Simulation summary

At the DFT (PBE) level, Ba4Ge3S9Cl2 (space group P63) shows a lattice constant a of 9.988 Å and a lattice constant c of 12.225 Å. Experimentally, it has a = 9.82, c = 12.054 Å (hexagonal). According to vdW-DF2, K2SiO3 (potassium metasilicate) (space group P2_1/c, no. 14) has a volume of 17.4 Å³ per atom. In the lab, K2SiO3 (P21/c) shows a volume of 16.80 Å³/atom (diffraction). At the BEEF-vdW level, zincblende mercuric selenide (space group F-43m, no. 216) shows an elastic constant C33 of 44.5 GPa, an elastic constant C44 of 17.9 GPa and an elastic constant C66 of 17.9 GPa. Experimentally, HgSe (F-43m) has a C44 of 22.01 GPa (300 K, 10 MHz ultrasonic pulse-echo). According to LAK, tetragonal FeTe (space group P4/nmm) has a volume of 28.7 Å³ per atom. As measured, FeTe (P63/mmc) has a volume of 17.67 Å³/atom (diffraction). According to hybrid DFT (HSE06), CdIn2S4 (cadmium indium sulfide) (space group Fd-3m, no. 227) has a lattice constant a of 10.899 Å. When it is measured, a = 10.819 Å (spinel). According to DFT (PBEsol), Mo3Sb7 (space group Im-3m) has a spin moment of Mo of 0.00 μB. According to DFT (PBEsol), CeS (space group Fm-3m) has a spin moment of Ce of 0.00 μB. In the lab, it shows an ordered moment of 0.57 μB (for Ce). At the SCAN level, chalcopyrite copper gallium telluride (space group I-42d, no. 122) shows a lattice constant a of 5.999 Å and a lattice constant c of 11.968 Å. In experiments on CuGaTe2 (I-42d), a = 6.013, c = 11.93 Å (chalcopyrite, 298 K). According to r2SCAN0, NaMgF3 (space group Pnma) has a calculated band gap of 10.87 eV. At the DD-r2SCANH with spin-orbit coupling level, zircon-type lutetium orthovanadate (r²SCAN-relaxed geometry) shows a calculated least direct gap of 5.45 eV. In the lab, it shows a band gap of 3.87 eV (luminescence excitation spectra). At the DFT (r2SCAN) level, wurtzite BeO (space group P63mc) (remark: the highest of several in any direction) shows a LO phonon at Γ of 1106 cm⁻¹. Experiment gives it a zone-centre LO phonon of 1095 cm⁻¹ (wurtzite (bromellite), A1). According to hybrid DFT (HSE06), KOH (space group P21/c) has a lattice constant a of 5.888 Å, a lattice constant b of 3.960 Å, a lattice constant c of 7.980 Å and a cell angle β of 113.91 degrees. Experimentally, KOH (P21/c) has a = 5.947 Å (77 K, neutron powder diffraction, on the paper's own axes). According to B3LYP, orthoferrite TmFeO3 (remark: 4f moments left out) has a spin moment of Fe of 3.92 μB. At the vdW-DF-cx level, Na2ZnGe2S6 (space group Cc, no. 9) shows a volume of 22.9 Å³ per atom. In the lab, it shows a volume of 22.68 Å³/atom (293 K, diffraction). According to BLYP, cubanite (CuFe2S3) (remark: in its own antiferromagnetic order) has a net moment of 0.00 μB per atom. According to B3LYP, rhombohedral perovskite praseodymium aluminate has a bulk modulus of 193 GPa. At the r2SCAN0 level, hexagonal La2O3 (space group P-3m1) shows a lattice constant a of 3.921 Å and a lattice constant c of 6.112 Å. As measured, it has a = 3.937, c = 6.132 Å (P-3m1 lanthanum oxide, powder XRD). According to revPBE+D3, olivine lithium magnesium phosphate (remark: of the electrons alone, at long wavelengths) has a refractive index of 1.64 and a birefringence of 0.0226. According to r2SCAN+D4, eulytine (bismuth orthosilicate) has an elastic constant C33 of 152 GPa, an elastic constant C44 of 54.7 GPa and an elastic constant C66 of 54.7 GPa. According to hybrid DFT (HSE06), periclase (magnesia) has a lattice constant a of 4.202 Å. Experimentally, it has a = 4.212 Å (NaCl type, 298 K, fine powder, X-ray diffraction). According to vdW-DF3-opt2, zirconium tin carbide MAX phase has an elastic constant C33 of 243 GPa, an elastic constant C44 of 96.1 GPa and an elastic constant C66 of 83.3 GPa. According to revPBE+D3, BSb (boron antimonide) (space group F-43m, no. 216) has a lattice constant a of 5.198 Å. At the r2SCAN-L level, MoF5 (molybdenum pentafluoride) (space group C2/m, no. 12) shows a lattice constant a of 9.572 Å, a lattice constant b of 14.315 Å, a lattice constant c of 5.126 Å and a cell angle β of 96.84 degrees. In experiments on it, a = 9.65, b = 14.245, c = 5.31 Å (293 K, powder XRD, on the paper's own axes). At the revPBE level, Tl2Hg3S4 (space group C2/c, no. 15) (remark: it relaxed far from the starting structure) shows a lattice constant a of 13.161 Å, a lattice constant b of 6.717 Å, a lattice constant c of 16.871 Å and a cell angle β of 111.94 degrees. At the r2SCAN+D4 level, K2EuGeSe5 (space group P2_1/c, no. 14) shows an energy of formation of -1.20 eV per atom. At the vdW-DF-cx level, LiNO3 (lithium nitrate) (space group R-3c, no. 167) shows a volume of 9.7 Å³ per atom. According to r2SCANh, HT-lithium cobaltate has a calculated band gap of 3.43 eV. At the rVV10 level, coloradoite (mercuric telluride) shows a TO phonon at Γ of 99.6 cm⁻¹. Measurements on HgTe (F-43m) find a zone-centre TO phonon of 14.63 meV (zinc blende, 290 K, neutron scattering). According to DFT (PBEsol), NiPS3 (space group C2/m) has a volume of 18.2 Å³ per atom. At the optB86b-vdW level, α-VIr shows a volume of 13.6 Å³ per atom. In the lab, VIr (Cmmm) shows a volume of 13.67 Å³/atom (diffraction). At the r2SCANh level, Sr2InNbO6 (space group P2_1/c, no. 14) shows a calculated least direct gap of 5.30 eV. According to B3LYP, Cr3Si-type trimolybdenum silicide has an elastic constant C33 of 466 GPa, an elastic constant C44 of 108 GPa and an elastic constant C66 of 108 GPa. In the lab, it shows a C44 of 130 GPa (single crystal, nanoindentation).